Calculated properties

GW (G0W0 from PBE) gives cubic potassium sodium chloride KNa3Cl4 (space group Pm-3m) a calculated bandgap of 7.74 eV.
r²SCAN gives tetragonal scandium gallium aluminum nitride ScGaAl2N4 (space group P-42m) (biaxial ε∥ = +3.6%, (001) plane) a calculated bandgap of 3.35 eV.
GW (G0W0 from PBE) gives Be2TeS (space group P-4m2) a calculated bandgap of 2.47 eV.
RPBE predicts that rhombohedral potassium niobate (space group R3m) (biaxial ε∥ = -1.5%, (0001) plane) has a calculated bandgap of 2.71 eV.
BLYP predicts that SrMg2Sb2 (space group P-3m1) (on the lattice of SrMg2Bi2) has a calculated bandgap of 1.21 eV.
LDA predicts that hexagonal zirconium ruthenium niobium nitride ZrRuNb2N4 (space group P-6m2) (with the lattice vectors of ZrTaNb2N4) has a calculated bandgap of 0.00 eV.
GGA-PBE predicts that fcc lanthanum (space group Fm-3m) (biaxial ε∥ = +1%, (001) plane) has a calculated bandgap of 0.00 eV. In the lab, unstrained La (Fm-3m) shows a band gap of 0 eV (a metal, no gap).
GGA-PBEsol gives trigonal Pt-Ni compound Pt3Ni2 (space group P-3m1) (with the lattice vectors of Al3Ni2) a calculated bandgap of 0.00 eV.